LaAgNiZn (space group R3m, no. 160) / HSE06 / theoretical band gap 0.00 eV
MgCdSSe (space group P3m1, no. 156), under biaxial strain of +2% in the (0001) plane / M05-2X / theoretical band gap 4.52 eV
SrZn2N2 (space group P-3m1, no. 164) / PBEsol / theoretical band gap 0.57 eV; vs measured: band gap 1.6 eV (powder)
VSe (space group P63/mmc, no. 194), under biaxial strain of -0.8% in the (0001) plane / HSE06 (remark: not the ground state; doubtful) / theoretical band gap 1.31 eV
CdMn2NAs (space group Cmcm, no. 63) / PBEsol+DMFT / theoretical band gap 0.00 eV
In2O3 (space group P63/mmc, no. 194), pressurized to 4 GPa / HSE06 / theoretical band gap 2.33 eV; vs measured: In2O3 (bixbyite, Ia-3) at ambient pressure: band gap 2.9 eV
cubic Laves phase TiCo2, shear strain of +5.4% between the [001] and [110] directions / LDA / theoretical band gap 0.00 eV
elpasolite Cs2NaInCl6 / PBEsol / theoretical band gap 3.10 eV; vs measured: optical gap 4.9 eV (powder, UV-vis absorption)